Simulation summary

Within r2SCAN+SOC, a Cd_Ag center (4-fold site) in Ag6SiSO8 (#141) (1 of 12 replaced) is found to have a calculated widest gap near the Fermi level of 0.878 eV and a calculated gap between filled and empty levels of 0.000 eV.
A neutral V_Ta center (site 3 of 3) in Hf2Ta3Mo3C8 (#1) (32-atom supercell, elemental reference states) was studied in hybrid DFT (HSE06) (remark: doubtful: it includes the strain energy of another functional's geometry), where its defect formation energy equals 4.72 eV.
Within rVV10, InS2 (C2/m) is found to have a lattice constant a of 7.104 Å, a lattice constant b of 3.821 Å, a lattice constant c of 10.46 Å, a density of 4.213 g/cm³, a mean distance to the nearest neighbour of 2.406 Å and a mean distance from S to its nearest neighbour of 2.327 Å.
Within PET-OMAD-S (machine-learned potential), LiScPdSn (#216) is found to have a longitudinal speed of sound in a polycrystal of 4.714 km/s, a transverse speed of sound in a polycrystal of 2.543 km/s and an elastic Debye temperature of 330.2 K.
The (110) surface of Ti4FePd3 (P4/mmm) (10.0 Å film) was studied in HSE12s, where its calculated band gap equals 0.00 eV.
Within hybrid DFT (HSE06), the (001) surface of CaO2 (Immm) (9.1 Å film) is found to have a surface energy of 0.73 J/m².
Within PBEsol+DMFT, an As_Ge center in MnGaGe (#129) (1 of 8 replaced) is found to have a largest lasting moment of a d shell in the paramagnet of 2.544 μB and a largest instantaneous moment of a d shell of 2.989 μB.
Hf4Mn2Fe3Co3 (#2) was studied in DFT (r2SCAN), where its net moment equals 1.17 μB per atom.
A neutral Pt vacancy in B33 HfPt (Cmcm) (24-atom cell, Hf-rich) was studied in DFT (PBEsol), where its defect formation energy equals 1.30 eV.
Within hybrid DFT (HSE06), Hg2Mg3STe3Se (#6) (remark: doubtful: it includes the strain energy of another functional's geometry) is found to have an energy of mixing from Hg2Mg3SSe4 and Hg2Mg3STe4 in the R3m structure of -0.957 meV/atom.
Within SG4, Sr2N2F (#15) is found to have a density of states within about 0.2 eV of the Fermi level of 0.338 states/eV per atom.
MnAu4Al2 (#139) was studied in N12, where its density of states within about 0.4 eV of the Fermi level equals 0.473 states/eV per atom and its largest spin moment on one atom equals 3.230 μB.
Within PET-OMat-S (machine-learned potential), a neutral Zn interstitial in spinel CdIn2O4 (Fd-3m) (28-atom cell, from the pure elements) is found to have a defect formation energy of 2.37 eV.
Within WC, the (1 1 0) facet of WCr8 (#139) (12.1 Å thick film) (remark: doubtful: it includes the strain energy of another functional's geometry) is found to have a surface energy of 3.77 J/m².
The (11-20) facet of Zr2PtPdGa2 (#187) (6.7 Å thick film) was studied in DFT (PBEsol), where its surface energy equals 1.99 J/m².
The (1 0 0) facet of CeOsSi3 (#107) (6.2 Å thick film) was studied in DFT (r2SCAN), where its work function equals 4.22 eV.
A neutral V_C center (site 5 of 7) in Si5C7 (#6) (supercell size: 24 atoms) was studied in DFT (r2SCAN) (remark: doubtful: the result may have an error that comes from the set-up or the analysis), where its mean outward shift of the defect site's first shell of neighbours equals 0.344 Å.
Within HISS, the (1 0 0) facet of Ga5P2As2Sb (#5) (13.4 Å thick film) is found to have a calculated smallest direct gap of 1.685 eV.
FeMn2Pd2Ni3 (P2/m) was studied in DFT (r2SCAN) (remark: not the ground state), where its density of states within about 0.4 eV of the Fermi level equals 0.632 states/eV per atom, its spin polarisation near the Fermi level equals -56.44 %, its shear modulus (Hill average) equals 56.84 GPa, its Young's modulus (Hill average) equals 152.2 GPa, its largest spin moment on one atom equals 3.955 μB and its Poisson's ratio (Hill average) equals 0.339.
As measured, La2S3 (phase not stated) has a density of 5000 kg/m³. lanthanum(III) sulfide (La2S3) (#167) was studied in hybrid DFT (HSE06), where its lattice constant a equals 7.332 Å, its lattice constant c equals 19.03 Å, its density equals 4.205 g/cm³, its mean distance to the nearest neighbour equals 2.859 Å and its mean distance from La to its 6 nearest neighbours equals 2.896 Å.
Within PBEsol+DMFT, the (1 1 0) facet of RuPt3 (#123) (3.9 Å thick film) is found to have a largest lasting moment of a d shell in the paramagnet of 0.322 μB, a largest instantaneous moment of a d shell of 1.677 μB and a mass enhancement of the quasiparticles of 1.144.
Within HSE12, the (0 0 1) facet of LaFeF6 (#225) (12.8 Å thick film) is found to have an electron affinity of 4.72 eV.
Experimentally, MgCl2 (R-3m) has a formation enthalpy of -641.32 kJ/mol (298.15 K). CdCl2-type magnesium dichloride was studied in rev-vdW-DF2, where its energy of formation equals -2.07 eV per atom.
Na2CdGeSe4 (#82) was studied in DFT (PBEsol), where its lattice constant a equals 6.748 Å and its lattice constant c equals 9.862 Å.
Within DFT-LDA, a Te_Se center (next to 4 Mg) in Mg4PbSe5 (#44) (doped with 10% tellurium) is found to have a calculated widest gap near the Fermi level of 1.504 eV and a calculated gap between filled and empty levels of 1.504 eV.
When Ba2MnS3 (Pnma) is measured, the ordered moment is 3.38 μB (orthorhombic Pnma, single crystal, for Mn, 4 K, single-crystal neutron diffraction). Ba2MnS3 (Pnma) was studied in PBEsol+SOC (remark: not the ground state), where its largest spin moment on one atom equals 4.144 μB and its largest orbital moment on one atom, in size equals 0.006 μB.
Within HSE12, a (11-20)-cut slab of MgCu2Se2 (~8 Å thick, indexed on the ordered crystal's axes) is found to have an electron affinity of 3.51 eV.
Within mBJ, a Zr_W center in wolframite-type magnesium tungsten oxide (#13) (1 of 4 replaced) is found to have a net spin moment of the cell of 2 μB and a largest spin moment on one atom of 0.762 μB.
Within vdW-DF2, the (001) surface of MgMnF4 (C2/c) (5.5 Å film) is found to have an electron affinity of 4.07 eV.
A neutral V_Ni center in TiNiZnIn (#216) (32-atom supercell, elemental reference states) was studied in DFT (r2SCAN), where its defect formation energy equals 1.12 eV.
A P_Se center (next to 4 Cd) in Cd2ZnS2Se (#146) (1 of 4 replaced) was studied in r2SCAN+SOC (remark: doubtful: it includes the strain energy of another functional's geometry), where its substitution energy equals 2.31 eV.
CaZnIn4 (#63) was studied in SOGGA (remark: doubtful: it includes the strain energy of another functional's geometry), where its energy of formation equals -0.21 eV per atom.